Task: estimate the PBE result for the (010) face of ScY2NaS4 (space group No. 12) (9.7 Å thick).
Answer: WF 2.6 eV

Task: estimate the LDA result for a 2D form of FeSe (space group No. 129) (1 monolayer) (remark: doubtful).
Answer: WF 4.2 eV
When FeSe (P4/nmm) is measured, the work function is 5.05 eV (on the (001) face, by laser photoemission, on a cleaved crystal).